With DFT-PBEsol, we obtain for ScLuSi₂O₇ (space group C2, no. 5) ((100)-plane biaxial strain: +1.2%) a mean electron effective mass of 2.12 electron masses. Calculations on GaInNAs (space group R3m) (at 3 GPa) with rVV10 yield a change in volume of -5.063 %. Calculations on Ti₅TlSe₈ (space group C2/m, no. 12) with DFT-PBE yield a lattice constant a of 18.91 Å, a lattice constant b of 3.575 Å, a lattice constant c of 9.236 Å, a density of 5.911 g/cm³, a mean distance to the nearest neighbour of 2.606 Å and a β of the conventional cell of 104.5 °. When it is measured, a = 18.773, b = 3.583, c = 9.107 Å (diffraction, on the paper's own axes). With DFT-PBE, we obtain for GaP (space group R-3m) (+1% biaxial strain in the (11-20) plane) a volume of 21.3 Å³ per atom. As measured, unstrained GaP (F-43m) has a volume of 20.24 Å³/atom (diffraction). With GFN1-xTB (tight binding), we obtain for ordered Si₀.₅Ge₀.₅ (space group Ama2, no. 40) (uniaxial [100] strain of +1.6%) a lowest optical phonon at the zone centre (negative if imaginary) of 59.58 cm⁻¹. With MACE-MPA-0 (machine-learned potential), we obtain for MgSnN2 (space group P3m1) (at 12 GPa) (remark: without LO-TO splitting) a highest zone-center phonon frequency of 674 cm⁻¹. Calculations on BiSb₃Se₃Te₃ (space group R3m, no. 160) with PBE+D3(BJ) yield a lattice constant a of 4.174 Å, a lattice constant c of 58.16 Å, a density of 6.777 g/cm³ and a mean distance to the nearest neighbour of 2.963 Å. With r²SCAN+D3(BJ), we obtain for fluorite-type tin(IV) oxide (remark: doubtful: it includes the strain energy of another functional's geometry) an energy relative to the P63/mmc structure of -378.8 meV/atom. With TPSS, we obtain for LuYSi₂O₇ (space group C2, no. 5) (uniaxial ε_[001] = +1.6%, ε_⊥ = 0) a mean electron effective mass of 0.47 electron masses. With SevenNet-l3i5 (machine-learned potential), we obtain for RuBi₂ScO₆ (space group R3, no. 146) (remark: without LO-TO splitting) a highest zone-center phonon frequency of 621 cm⁻¹. With DFT-PBEsol, we obtain for a sheet of SnS (stannous sulfide) (uniaxial strain ε_xx = +3.2%, x ∥ shortest lattice vector) (remark: doubtful: the k-points may have missed a band edge, or a crossing of bands) an ionization potential of 4.45 eV. Calculations on BiNiSc (space group F4̄3m, no. 216) (at the lattice parameters of ScNiSb) with MACE-MPA-0 (machine-learned potential) (remark: without LO-TO splitting) yield a highest zone-center phonon frequency of 249 cm⁻¹. Calculations on InZr₂C MAX phase (space group P6₃/mmc, no. 194) ((0001)-plane biaxial strain: +1%) with DFT-r2SCAN yield a lattice constant a of 3.395 Å, a lattice constant c of 14.97 Å, a density of 6.874 g/cm³, a mean distance to the nearest neighbour of 2.532 Å, a shortest distance from In to its first shell of neighbours of 3.187 Å and a longest distance from In to its first shell of neighbours of 3.395 Å. Experiment gives unstrained InZr2C (MAX phase, P63/mmc) a = 3.34, c = 14.91 Å. Experiment gives unstrained InZr2C (P63/mmc) a density of 7.1 g/cm³ (theoretical density from lattice parameters). Calculations on CoRuMoNb (space group Pmmm, no. 47) ((001)-plane biaxial strain: -1.2%) with DFT-PBE yield a lattice constant a of 3.673 Å, a lattice constant b of 3.874 Å, a lattice constant c of 4.025 Å, a density of 10.12 g/cm³, a mean distance to the nearest neighbour of 2.669 Å and a shortest distance from Co to its first shell of neighbours of 2.669 Å. With RPBE, we obtain for NiCdAg₃Se₄ (space group P4̄3m, no. 215) ((111)-layered antiferromagnetic order) a density of states within about 0.4 eV of the Fermi level of 0.764 states/eV per atom and a largest spin moment on one atom of 0.990 μB. Calculations on Mo₃TaSeTe₇ (space group P3m1, no. 156) with MS2 yield a computed band gap of 0.00 eV. Calculations on ordered Sn₀.₂₅Ge₀.₇₅ (space group R3m, no. 160) ((0001)-plane biaxial strain: +0.5%) with SevenNet-0 (machine-learned potential) yield a volume of 27.1 Å³ per atom. Calculations on Zn₂Hg₂CdS₅ (space group Imm2, no. 44) ((010)-plane biaxial strain: -0.75%) with PET-MAD-S 1.6 (machine-learned potential) yield a volume of 22.9 Å³ per atom. Calculations on Zn₃Cs₂N₂Se (space group P6/mmm, no. 191) (at 3 gigapascals) with rSCAN yield a computed band gap of 0.87 eV. Calculations on WHfSiGe (space group Pmmm, no. 47) with MACE-MPA-0 (machine-learned potential) yield a formation energy of -0.06 eV per atom. With WC, we obtain for hexagonal tungsten monocarbide a density of states within about 0.2 eV of the Fermi level of 0.148 states/eV per atom. With GFN1-xTB (tight binding), we obtain for Mo₃WS₂Se₆ (space group Cm, no. 8) ((100)-plane biaxial strain: -4.5%) (remark: doubtful: it relaxed to a cell whose proportions differ from the given one's by over 8%) a hole mass (harmonic mean over directions) of 1.089 m_e, an energy relative to the unstrained cell of 44.84 meV/atom and a mean in-plane stress, positive in tension of -8.990 GPa. With DFT-PBEsol, we obtain for ordered AlAs₀.₂₅Sb₀.₇₅ (space group I4̄2m, no. 121) ((001)-plane biaxial strain: -1.2%) (remark: doubtful) a mean electron effective mass of 0.32 electron masses. Calculations on beta-YDS (space group C2/m, no. 12) (strained +2.25% in shear between [010] and [100]) with DFT-PBE yield a mean distance to the nearest neighbour of 1.759 Å, a shortest distance from Y to its first shell of neighbours of 2.239 Å and a longest distance from Y to its first shell of neighbours of 2.343 Å. With DFT-PBEsol, we obtain for tetragonal sodium metaniobate (space group P4/mbm, no. 127) (+2% (110) biaxial strain, out-of-plane dimension fixed) (remark: doubtful) a hole mass (harmonic mean over directions) of 1.626 m_e. With PBE+U, we obtain for Pb₃CoAg₁₀O₁₂ (space group C2, no. 5) a lattice constant a of 14.17 Å, a lattice constant b of 10.25 Å, a lattice constant c of 5.906 Å and a β of the conventional cell of 114.6 °. With MS2, we obtain for ReTaSe₃Te (space group P3m1, no. 156) a computed band gap of 0.00 eV. With PBE+D3(BJ), we obtain for Y₂Se₃ (diyttrium triselenide) (space group R3̄m, no. 166) a computed band gap of 1.56 eV. With DFT-PBEsol, we obtain for ordered Ta₀.₅Nb₀.₅Ge₂ (space group P2, no. 3) a mean distance from the Ge site to its first shell of neighbours of 2.917 Å. With PET-OMAD-S (machine-learned potential), we obtain for Ta2AsP (space group Imm2) a formation energy of -0.81 eV per atom. With DFT-PBE, we obtain for InGaSeTe (space group Amm2) a volume of 29.0 Å³ per atom. With PBE+D3(BJ), we obtain for SnHfS₂Se₂ (space group P3m1, no. 156) ((0001)-plane biaxial strain: -3%) a hole mass (harmonic mean over directions) of 0.335 m_e, an energy relative to the unstrained cell of 20.99 meV/atom and a mean in-plane stress, positive in tension of -4.938 GPa.